According to PBEsol, CsSnF3 (space group Pm-3m) has a volume per atom of 21.0 Å³/atom. As measured, CsSnF3 (P21/c) has a volume of 22.72 Å³/atom (296 K, diffraction). At the SevenNet-l3i5+D3(BJ) (machine-learned potential) level, Ga2O3 (gallia) (space group P-3m1, no. 164) (remark: doubtful: it relaxed to a cell whose proportions differ from the given one's by over 8%) shows a volume per atom of 10.7 Å³/atom. As measured, Ga2O3 (C2/m) has a volume of 10.44 Å³/atom (273 K, diffraction). At the PBEsol level, NbTiGe2 (space group Amm2, no. 38) ((100) biaxial strain, ε = +0.75%) shows a calculated energy band gap of 0.00 eV. At the r²SCAN level, TaBiSr2O6 (space group P2_1/c, no. 14) (keeping the Ca2BiTaO6 lattice) shows a mean nearest-neighbour distance of 2.101 Å and a ⟨d_NN⟩ (Sr site, 6-fold coordination) of 2.525 Å. According to PBEsol, In3GaO6 (space group Pm, no. 6) (uniaxial strain ∥ [100]: +3%) has a volume per atom of 12.6 Å³/atom. At the vdW-DF-cx level, Li2PbSn (space group P4/mmm) shows a K_0 of 34 GPa. According to rev-vdW-DF2, Ge2BiSbTe5 (space group R3m) (-0.5% biaxial strain in the (0001) plane) has a ΔE vs. the undeformed cell of 0.477 meV per atom and an average in-plane stress (tensile positive) of -0.400 GPa. According to SevenNet-l3i5 (machine-learned potential), Al4ZnMgO8 (space group Cm, no. 8) has a lowest optical phonon frequency at Γ (imaginary shown as negative) of 116.2 cm⁻¹. At the PET-OMat-S (machine-learned potential) level, PbCdSSe (space group Pmm2) shows a K_0 of 29 GPa. At the PBE level, O'3-NaNiO2 (space group C2/m) (remark: not the ground state) shows a volume per atom of 10.2 Å³/atom. When it is measured, the volume is 9.98 Å³/atom (diffraction). At the PET-OMAD-S (machine-learned potential) level, a 2D sheet of MgAl2H8 (magnesium tetrahydroaluminate) (biaxially strained in plane by +0.5%) shows a ΔE vs. the undeformed cell of 0.140 meV per atom and a mean normal membrane stress (tension positive) of 0.206 N/m. At the PBE level, Cd2BaP2 (space group P-3m1, no. 164) (keeping the BaCd2As2 lattice) shows a calculated minimum direct energy gap of 0.418 eV. When unstrained Cd2BaP2 (P-3m1) is measured, the band gap is 1.46 eV (powder, photoluminescence). According to r²SCAN, In2Ga2AsSb3 (space group Pm, no. 6) ((100) biaxial strain, ε = -1%) has a unit-cell edge length a of 7.667 Å, a b of 4.365 Å, a c-axis length of 7.570 Å, a ρ of 5.614 g cm⁻³, a mean nearest-neighbour distance of 2.598 Å and a minimum first-shell distance around In of 2.637 Å. According to GFN1-xTB (tight binding), Mo2WS6 (space group Cm, no. 8) (uniaxial strain ∥ [010]: +0.75%) has a ΔE vs. the undeformed cell of 0.487 meV per atom and a uniaxial stress σ (positive in tension) of 1.164 GPa. At the LDA level, hexagonal GeSb4Te7 (space group P-3m1) shows a volume per atom of 30.0 Å³/atom. According to MACE-MPA-0 (machine-learned potential), Sn3Ba2 (space group Immm, no. 71) has a Voigt–Reuss–Hill shear modulus of 13.10 GPa, an isotropic Young's modulus in the Voigt–Reuss–Hill (VRH) scheme of 34.23 GPa, a ν_VRH of 0.306, a longitudinal sound velocity v_l (polycrystalline) of 2.844 km s⁻¹, a transverse sound velocity v_t of the polycrystalline aggregate of 1.503 km s⁻¹ and a Debye characteristic temperature from elastic data of 151.3 K. At the r²SCAN level, Ti3O5 (trititanium pentaoxide) (space group C2/m, no. 12) ((100) biaxial strain, ε = -0.5%) shows a volume per atom of 10.8 Å³/atom. When unstrained Ti3O5 (C2/m) is measured, the volume is 10.93 Å³/atom (diffraction). According to PBEsol, PdPt3SiGe3 (space group Pm) (+1.6% biaxial strain in the (010) plane, other dimensions held) has a mean nearest-neighbour distance of 2.487 Å, a minimum first-shell distance around Pd of 2.509 Å and a longest center-to-vertex distance in the Pd coordination polyhedron of 3.054 Å. According to BLYP, K2VCS (space group P-6m2) has a volume per atom of 24.3 Å³/atom. According to PBEsol, Cs3MoF6 (space group Fm-3m) (at 15 GPa) has a largest single-site spin moment (m_max) of 2.460 μ_B. According to PBEsol, c-zirconium oxide has a calculated energy band gap of 3.24 eV. As measured, it has a band gap of 5.8 eV (cubic fluorite, indirect). At the PBE level, TaTiGe2 (space group Pmm2, no. 25) ((100) biaxial strain, ε = -1%) shows a near-Fermi-level density of states (DOS, window half-width ≈ 0.2 eV) of 0.458 states/eV per atom and a mean carrier speed at the Fermi energy of 5.697 10⁵ m/s. According to PBE, ZrTiSi4 (space group F222) (+2.25% shear strain between [010] and [100]) has a mean nearest-neighbour distance of 2.606 Å, a minimum first-shell distance around Zr of 2.650 Å and a longest center-to-vertex distance in the Zr coordination polyhedron of 2.891 Å. According to AM05, HfZrPb2O6 (space group P4/mmm, no. 123) has a calculated energy band gap of 2.26 eV. According to PBEsol, Mg2SiMoO7 (space group Cm, no. 8) has a ρ of 3.586 g cm⁻³, a mean nearest-neighbour distance of 1.760 Å, a unit-cell edge length a of 6.327 Å, a b of 8.599 Å, a c-axis length of 4.943 Å and a conventional unit cell angle β of 101.5 degrees. According to r²SCAN, CoSn2 (space group I4/mcm) (remark: without LO-TO splitting) has a highest Γ-point phonon frequency of 226 cm⁻¹. According to PBE+D2, TiSrN2 (space group P4/nmm, no. 129) has a volume per atom of 14.3 Å³/atom. According to PBE, Al3VN (space group Pm-3m, no. 221) (keeping the VFe3N lattice) (remark: doubtful) has a net magnetic moment μ of 0.15 μB per atom. At the PBE+D3 level, SnCs4PI3 (space group P-6m2, no. 187) (uniaxial ε_[0001] = +1.5%, ε_⊥ = 0) shows a calculated energy band gap of 0.00 eV. At the MACE-MPA-0 (machine-learned potential) level, a 2D sheet of Ge2P2Te (biaxially strained in plane by +1.2%) shows a lowest optical phonon frequency at Γ (imaginary shown as negative) of 16.90 cm⁻¹. According to WC, Pt2Sb3 (space group P63/mmc) (remark: doubtful) has a near-Fermi-level density of states (DOS, window half-width ≈ 0.2 eV) of 0.596 states/eV per atom. According to LDA, TiYGe (space group P4/nmm, no. 129) ((001) biaxial strain, ε = +1.2%) has a near-Fermi-level density of states (DOS, window half-width ≈ 0.2 eV) of 1.093 states/eV per atom.